First-principles data

We ran r2SCAN+rVV10 on VPbSSe3 (P3m1) and found that its magnetic moment per atom is 0.19 μB/atom. We ran PBE+D3(BJ) on VPt2Se4Te2 (P-3m1) (+1% biaxial strain in the (0001) plane) and found that its magnetic moment per atom is 0.16 μB/atom. We ran HSE06 hybrid DFT on CaMn2Sb2 (P-3m1) and found that its magnetic moment per atom is 0.00 μB/atom. We ran DFT (PBE) on La2MnAlO6 (P4/mmm) (at 8 GPa) and found that its magnetic moment per atom is 0.35 μB/atom. When Fe2GaP (P21) (+4.5% biaxial strain in the (001) plane, other dimensions held) is calculated with DFT (PBEsol), the magnetic moment per atom is 0.52 μB/atom. We ran DFT-LDA on FeC2N2S2 (C2/m) and found that its magnetic moment per atom is 0.00 μB/atom. When Hf2WVO8 (C2/m) is calculated with DFT (PBEsol), the magnetic moment per atom is 0.23 μB/atom. We ran DFT (PBEsol) on Lu2TiAlO6 (Fm-3m) and found that its magnetic moment per atom is 0.06 μB/atom. When L10 CoPt (P4/mmm) is calculated with DFT (PBEsol), the magnetic moment per atom is 1.11 μB/atom. As measured, CoPt (P4/mmm) has a net moment of 1.2 μB/atom. When an isolated sheet of titanium tribromide (TiBr3) (uniaxial strain εxx = +1.5%, x ∥ shortest lattice vector) is calculated with DFT (PBEsol), the magnetic moment per atom is 0.25 μB/atom. We ran DFT (PBE) on MnNbAs2 (P-3m1) (-2% biaxial strain in the (0001) plane) (remark: doubtful: it relaxed to a cell whose proportions differ from the given one's by over 8%) and found that its magnetic moment per atom is 0.83 μB/atom. When an isolated sheet of VSeTe (uniaxial strain εxx = +2%, x ∥ shortest lattice vector) is calculated with DFT (PBE), the magnetic moment per atom is 0.33 μB/atom. We ran WC on Fe3Co3Si2 (R3m) and found that its magnetic moment per atom is 1.27 μB/atom. As measured, Fe1.5Co1.5Si (alloy, Fm-3m) has a saturation moment per atom of 1.405 μB (1.8 K, SQUID magnetometry). We ran DFT (PBE) on Sr2RuNbO6 (P4/mcc) and found that its magnetic moment per atom is 0.06 μB/atom. When EuCo2Al9 (P6/mmm) is calculated with PBE+U, the magnetic moment per atom is 0.59 μB/atom. We ran DFT (PBE) on Fe6GaSn (P-6m2) (at 5 GPa) and found that its magnetic moment per atom is 1.63 μB/atom. We ran PBE+U on Cr2Te2O7 (Imma) and found that its magnetic moment per atom is 0.73 μB/atom. We ran DFT (PBE) on Fe3Ga (Pm-3m) (fixed Fe3Si cell) and found that its magnetic moment per atom is 1.69 μB/atom. When CsCl-type cobalt monosilicide is calculated with revPBE, the magnetic moment per atom is 0.27 μB/atom. We ran DFT (PBE) on TbCoGa5 (P4/mmm) (+3.6% equibiaxial strain in (100), other strain components zero) and found that its magnetic moment per atom is 0.81 μB/atom. We ran DFT-LDA on AlVO2Se2 (P-6m2) (external pressure of 2 GPa) and found that its magnetic moment per atom is 0.06 μB/atom. We ran TPSS on HfZrV2S8 (P2/m) and found that its magnetic moment per atom is 0.17 μB/atom. When TaCo2Al (P4/mmm) (ferromagnetic configuration) is calculated with DFT (PBEsol), the magnetic moment per atom is 0.33 μB/atom. Experimentally, TaCo2Al (L2_1, Fm-3m) has a saturation moment per atom of 0.375 μB. When VCo2NiSi2 (Pmc21) ((001) plane strained biaxially by +0.8%) is calculated with DFT (PBE), the magnetic moment per atom is 0.32 μB/atom. We ran vdW-DF2 on a sheet of NiClI (+0.5% biaxial strain in its plane) and found that its magnetic moment per atom is 0.67 μB/atom. When YCrGe3 (P63/mmc) (ferromagnetic configuration) is calculated with optB88-vdW, the magnetic moment per atom is 0.25 μB/atom. When SrMn4CrO7 (Cmc21) is calculated with PBE+U, the magnetic moment per atom is 0.17 μB/atom. We ran DFT (PBEsol) on CuNi2O4 (Fd-3m) (+1.6% biaxial strain in the (001) plane) and found that its magnetic moment per atom is 0.09 μB/atom. We ran DFT (PBEsol) on CrNbS2O10 (P4) and found that its magnetic moment per atom is 0.19 μB/atom. When MoVS4 (P-6m2) ((0001) plane strained biaxially by -2.4%) is calculated with HSEsol, the magnetic moment per atom is 0.17 μB/atom. We ran DFT-LDA on WTi2ReS8 (P-6m2) and found that its magnetic moment per atom is 0.00 μB/atom. When LiFeF4 (I41/amd) (external pressure of 2.5 GPa) is calculated with mBJ (remark: not the ground state), the magnetic moment per atom is 0.83 μB/atom.